First-principles data

At the PBEsol level, AuAg2Pt3Ca3Sr3 (C2) ((100) in-plane biaxial strain of +2.4%) shows a lowest zone-center optical phonon frequency (negative if imaginary) of 48.52 cm⁻¹.

In the lab, CuKO (I-4m2) shows a volume of 19.82 Å³/atom (diffraction). According to HSE03, CuKO (Cmcm) has an average volume per atom of 22.0 Å3/atom.

According to PBEsol, BeZn5SSe5 (Pm) has a static k value of 9.8.

At the r2SCAN level, GaCuAg4As (P4/mmm) (at the lattice parameters of Pd4CuGaAs) shows a D(E) averaged from about 0.2 eV below to about 0.2 eV above E_F of 0.286 states/eV per atom.

At the PBEsol level, NiNbGe (P6_3mc) shows an elastic modulus C33 of 256.0 GPa, an elastic modulus C44 of 92.18 GPa, a direction-averaged Drude plasma frequency of 2.499 eV, a basal-plane Drude plasma energy ħω_p of 1.451 eV, a Drude plasma frequency for light polarized along c of 3.811 eV and a direction-averaged ρλ of 21.55 10⁻¹⁶ Ω m².

According to r2SCAN, In5As4Sb (I-4m2) (+2.4% uniaxial strain along [001]) has an average Poisson strain of -0.817 %.

At the optB86b-vdW level, half-Heusler PtYbSb shows a D(E) averaged from about 0.4 eV below to about 0.4 eV above E_F of 0.670 states/eV per atom.

At the BLYP level, CaGaAlS4 (P4/nbm) shows an average volume per atom of 24.0 Å3/atom.